Computed values

In6WO12 (indium tungsten oxide) (No. 148) was studied in r2SCAN+rVV10, where its mean atomic volume equals 12.2 Å³ per atom. Measurements on it find a volume of 12.19 Å³/atom (diffraction).